Simulation summary

HfV2Ta6C6 (space group Immm) (-3.6% biaxial strain in the (010) plane, other dimensions held) was studied in PET-OMAD-S (machine-learned potential), where its energy difference ΔE with respect to the unstrained lattice equals 63.29 meV atom⁻¹ and its average of the two in-plane principal stresses (tension taken as positive) equals -25.02 GPa.

Within HSE06+D3(BJ), γ-indium(II) selenide is found to have a calculated E$_{g}$ (direct) of 1.161 eV. As measured, it has a smallest direct gap of 1.35 eV (rhombohedral).

Within PBEsol, WCo2Al (space group Fm-3m) is found to have a magnetic moment of 0.5 μB/atom.

Within r2SCAN+D3(BJ), TiTa$_{2}$VS$_{8}$ (space group P2/m, No. 10) is found to have a magnetic moment of 0.2 μB/atom.

Mg$_{3}$Ni$_{2}$PdGa$_{3}$ (space group P$\bar{6}$, No. 174) ([11$\bar{2}$0] axis strained uniaxially by -1%) was studied in optPBE-vdW (remark: doubtful: it relaxed to a cell whose proportions differ from the given one's by over 8%), where its density of states within about 0.2 eV of the Fermi energy equals 0.441 states/eV per atom, its energy difference ΔE with respect to the unstrained lattice equals 0.307 meV atom⁻¹ and its uniaxial stress (tension positive) equals -0.561 GPa.

Within r2SCAN, NiCuAl$_{2}$ (space group Imm2, No. 44) is found to have an E$_{f}$ of -0.3 eV atom⁻¹.

Within optB88-vdW, CoAg$_{2}$Sn$_{4}$ (space group C2/m, No. 12) is found to have a volume per atom of 22 Å3/atom.

Within HSE06, V3PO7 (space group R3m) (spins 120° order) is found to have a magnetic moment of 0.0 μB/atom.

ordered Mg$_{0.25}$Cd$_{0.75}$Se$_{0.5}$Te$_{0.5}$ (space group Cmmm, No. 65) was studied in MACE-MPA-0 (machine-learned potential), where its volume per atom equals 26 Å3/atom.

Within B1WC, KO (dipotassium peroxide) (space group Cmce, No. 64) ([100] axis strained uniaxially by -1.5%) (remark: doubtful: the k-points may have missed a band edge, or a crossing of bands) is found to have a calculated E$_{g}$ (direct) of 4.132 eV.

CaZnSi (space group P6$_{3}$/mmc, No. 194) (-2.25% equibiaxial strain in (0001), other strain components zero) was studied in PET-OMAD-S (machine-learned potential), where its energy difference ΔE with respect to the unstrained lattice equals 12.25 meV atom⁻¹ and its average of the two in-plane principal stresses (tension taken as positive) equals -4.615 GPa.

BaMg$_{2}$LaFe (space group Imma, No. 74) (ordered, space group C2/m) was studied in r2SCAN, where its calculated density equals 4.504 g/cc, its average nearest-neighbor distance equals 2.760 Å, its lattice constant a equals 7.297 Å, its b-axis lattice constant equals 10.72 Å and its cell length c equals 7.176 Å.

Within PBEsol, BaAgPO$_{4}$ (space group I$\bar{4}$, No. 82) is found to have an electron band mass of 0.56 m₀.

Cr$_{3}$MnSe$_{8}$ (space group R$\bar{3}$m, No. 166) (under biaxial strain of -1.5% in the (0001) plane) was studied in rev-vdW-DF2, where its lattice strain perpendicular to the (0001) planes equals 1.750 %.

Within PBEsol, LaLiCdAs$_{2}$ (space group P3m1, No. 156) (under biaxial strain of +1.5% in the (0001) plane) is found to have a volume per atom of 24 Å3/atom.

BaPbTi$_{2}$O$_{6}$ (space group Amm2, No. 38) ([010] axis strained uniaxially by +2.4%) was studied in HSE03, where its calculated E$_{g}$ (direct) equals 3.733 eV.

Within r2SCAN+D3(BJ), C$_{3}$H$_{6}$O (space group P2$_{1}$/c, No. 14) (at 6 gigapascals) is found to have a volume per atom of 6 Å3/atom. When C3H6O (P21/c) at ambient pressure is measured, the volume is 8.99 Å³/atom (240 K, diffraction).

Within r2SCAN+SOC, MgHfNbC (space group P2/m, No. 10) is found to have a volume per atom of 17 Å3/atom.

Ti$_{6}$C$_{3}$S$_{2}$ (space group C2/m, No. 12) (under biaxial strain of +2% in the (100) plane) was studied in PBEsol, where its volume per atom equals 13 Å3/atom.

IrCo$_{4}$Al$_{5}$ (space group P4/mmm, No. 123) was studied in vdW-DF3-opt1, where its volume per atom equals 12 Å3/atom.

Within HSE06, ZrPtGe2 (space group P4/nmm) is found to have a calculated electronic band gap of 0.0 eV.

Within PBEsol+SOC, rhombohedral KDyO2 (space group #166) is found to have a magnetic moment of 1.2 μB/atom.

Within LAK, InAlTe$_{3}$ (space group Pm$\bar{3}$m, No. 221) is found to have an E$_{f}$ of 0.1 eV atom⁻¹.

Within sX-LDA, Th4N2Bi2SO (space group C222) is found to have a calculated electronic band gap of 0.3 eV.